Calculated properties

With GW (G0W0@PBEsol), we obtain for B2 AlRh (Pm-3m) (biaxially strained by -3% in the (110) plane) a calculated band-gap energy of 0.00 eV.
With LDA, we obtain for LiO (P-62m) an average volume per atom of 7.8 Å^3/atom. In experiments on LiO (P63/mmc), the volume is 8.47 Å³/atom (diffraction).
With r2SCAN, we obtain for monoclinic NbB (P21/m) a unit-cell parameter a of 3.298 Å, a b-axis length of 3.167 Å, a c of 4.673 Å, a calculated density of 7.543 g/cm^3, an average distance from each atom to its closest neighbor of 2.146 Å and an average bond length from Nb to its 7 closest atoms of 2.440 Å. Experimentally, NbB (δ, orthorhombic, Cmcm) has a density of 7.57 g/cm³ (theoretical density).
With PET-OMat-S+D3(BJ) (machine-learned potential), we obtain for tetragonal ordered Hf0.5Ti0.5O2 (I41md) (uniaxial [001] strain of +3.6%) (remark: without LO-TO splitting) a top zone-centre optical mode of 796 cm⁻¹.
With HSE06, we obtain for orthorhombic Hg2CuBSe2S2 (Pmn21) an average volume per atom of 21.1 Å^3/atom.
With SevenNet-0 (machine-learned potential), we obtain for SrCa3O8 (P2) an E_f of -1.95 eV atom⁻¹.
Calculations on Ru with PET-MAD-S 1.6 (machine-learned potential) (remark: without LO-TO splitting) yield a top zone-centre optical mode of 225 cm⁻¹.
Calculations on cubic HfSrO3 (under 10 GPa pressure) with MACE-MPA-0 (machine-learned potential) yield an average volume per atom of 13.4 Å^3/atom.
Calculations on tetragonal Sn2Ag2Sr (I4/mmm) with WC yield a density of electronic states g(E) within roughly 0.2 eV on either side of the Fermi level of 0.343 states/eV per atom.
Calculations on Sc6CuP2 (P-62m) with N12 (remark: doubtful) yield an E_f of -0.68 eV atom⁻¹.
With HSE06, we obtain for tetragonal ordered InAs0.5Sb0.5 (I-42d) a calculated band-gap energy of 0.28 eV. In experiments on InAs0.5Sb0.5 (alloy, zinc blende, F-43m), the band gap is 0.11 eV (film, 5 K, magneto-infrared transmission).
With PBEsol, we obtain for tetragonal AlGaBeSe4 (I-4) a C13 of 37.80 GPa, a C33 of 78.77 GPa, a C44 of 42.21 GPa, a polycrystalline Poisson's ratio ν (Hill average) of 0.243, a speed of sound (longitudinal, polycrystalline) of 4.495 km/s and a polycrystalline transverse sound velocity of 2.618 km/s.
Calculations on rhombohedral CuCa2B (R3m) with rSCAN yield a density of electronic states g(E) within roughly 0.2 eV on either side of the Fermi level of 0.639 states/eV per atom.
Calculations on trigonal V2RuTa2N5 (P3m1) with WC yield a density of electronic states g(E) within roughly 0.2 eV on either side of the Fermi level of 0.364 states/eV per atom.
With HSE06+D3(BJ), we obtain for Pt3Te4Se2 (R3) a density of electronic states g(E) within roughly 0.4 eV on either side of the Fermi level of 0.276 states/eV per atom and a mixing enthalpy with respect to P-3m1 PtSe2 and P-3m1 PtTe2 of 15.34 meV/atom.
With GLLB-SC, we obtain for orthorhombic SnCaO3 (Cmcm) a calculated band-gap energy of 5.14 eV. Experimentally, SnCaO3 (Pnma) has a band gap of 4.4 eV (powder, diffuse reflectance).
With HSE06, we obtain for monoclinic ordered Sn0.25Si0.5Ge0.25 (Cm) a mixing enthalpy with respect to C2/m Si3Ge and C2/m Sn3Ge of 64.67 meV/atom.
Calculations on trigonal SnHfS2Se2 (P-3m1) with HSE12 yield a calculated band-gap energy of 1.08 eV.
Calculations on monoclinic AgCu3Ba2O4 (C2/m) (uniaxial [010] strain of -2%) with PBEsol (remark: without LO-TO splitting) yield a top zone-centre optical mode of 616 cm⁻¹.
With LAK, we obtain for monoclinic HfK2Cl2I4 (C2/m) (uniaxial strain ∥ [001]: +2.4%, transverse dimensions constant) a calculated direct band gap of 2.643 eV.
Calculations on tetragonal RbClF (I4/mmm) with BLYP yield an average volume per atom of 27.4 Å^3/atom.
With MS0, we obtain for tetragonal AlRu (P4/mmm) a density of electronic states g(E) within roughly 0.2 eV on either side of the Fermi level of 0.771 states/eV per atom and a Fermi-surface average of v_F of 5.695 10⁵ m/s.
With M06-SX, we obtain for tetragonal MnRb2I4 (I4/mmm) (biaxially strained by -0.75% in the (001) plane) a magnetization M of 0.00 μB per atom.
With HSE06, we obtain for orthorhombic V2ZrTaN4 (Pmm2) an average volume per atom of 10.0 Å^3/atom.